Simulation summary

ZrTaMo2 in Fm-3m / HSE06 / near-Fermi-level density of states (DOS, window half-width ≈ 0.2 eV) 0.917 states/eV per atom / Fermi velocity averaged over the Fermi surface 6.635 10⁵ m/s
TaNbCo2Si2 in P-4m2, -1.5% biaxial strain in the (001) plane / PBEsol (remark: doubtful) / ε(0) 30.7
BaSr2O3 in P-3m1 / r²SCAN / formation energy -2.89 eV per atom
Nb5W in Cmmm / PBEsol / volume 17.1 A^3/atom
hexagonal delafossite YCuO2, uniaxially strained by -1.6% along [0001] / r²SCAN / ε(0) 10.3
Ti2NbC2Si in P63mc / r²SCAN / ρ(300 K) 18.1 μΩ-cm
AlBAs2 in P-4m2, biaxially strained by -2% in the (100) plane / HSE12s / calculated band-gap energy 0.91 eV
Ti6CoSe2 in P-62m / SCAN / near-Fermi-level density of states (DOS, window half-width ≈ 0.2 eV) 0.648 states/eV per atom
Na2Ga2Se3Te in C2 / HSE06 / lowest optical phonon frequency at Γ (imaginary shown as negative) 49.99 1/cm
Ca4Cu3AuGa2 in Cm, biaxially strained by +2% in the (001) plane / r²SCAN / maximum first-shell Au–neighbour separation r_max 3.175 Å / strain along the (001) plane normal -0.886 %
PdNiBi in P-62m / HSE06 / formation energy -0.14 eV per atom
Nb5Ru in Cmmm / PBEsol / lowest optical phonon frequency at Γ (imaginary shown as negative) 120.8 1/cm
LiY2AuO2Te2 in P-4m2, +0.8% uniaxial strain along [100] / PET-OMat-S (machine-learned potential) / strain energy Es 0.382 meV/atom / uniaxial normal stress (compression negative) 0.755 GPa
Mn3Sn in Pm-3m / HISS (remark: not the ground state) / volume 19.7 A^3/atom [experiment: Mn3Sn (P63/mmc): volume = 15.77 Å³/atom (diffraction)]
La3ZnCd2 in P4/mmm / LDA / near-Fermi-level density of states (DOS, window half-width ≈ 0.2 eV) 0.969 states/eV per atom
Ca2ScAg3 in P4/mmm / PBEsol / compression modulus 54 GPa
RbLiCd3O4 in Cm / HSE06 / volume 15.6 A^3/atom
CaLaCoCu in Amm2 / AM05 (remark: doubtful) / Fermi velocity averaged over the Fermi surface 2.952 10⁵ m/s
pyrite-type GeN2 in Pa-3, at 5 GPa / r²SCAN / calculated band-gap energy 3.16 eV
Sc2Sn in P6_3/mmc / PET-OMat-S (machine-learned potential) / lowest optical phonon frequency at Γ (imaginary shown as negative) 67.02 1/cm
fcc gold, uniaxially strained by -0.75% along [111] / LDA / basal-plane ρλ 8.451 10⁻¹⁶ Ω m² / ρλ figure of merit for c-axis transport 8.516 10⁻¹⁶ Ω m²
Mg3Rh4Al in P4/mmm / PBEsol / near-Fermi-level density of states (DOS, window half-width ≈ 0.2 eV) 0.465 states/eV per atom / modulus of rigidity (Hill average) 77.14 GPa / Hill-averaged Young's modulus 196.2 GPa / C11 237.9 GPa / C12 101.7 GPa / C13 101.4 GPa
Pd4Te3Se5 in P3m1 / PBEsol / near-Fermi-level density of states (DOS, window half-width ≈ 0.4 eV) 0.425 states/eV per atom / modulus of rigidity (Hill average) 30.41 GPa / Hill-averaged Young's modulus 80.41 GPa / frequency of the highest optical mode at Γ in the computed cell 211.5 1/cm / mixing enthalpy with respect to P-3m1 PdTe2 and P-3m1 PdSe2 0.979 meV/atom / isotropic Poisson ratio (VRH) 0.322
Sr2SeH2 in I4/mmm / LDA / mean electronic dielectric constant ε∞ 5.240 / n_avg (long-wavelength limit, mean over directions) 2.289 / linear birefringence (e-ray index minus o-ray index) 0.018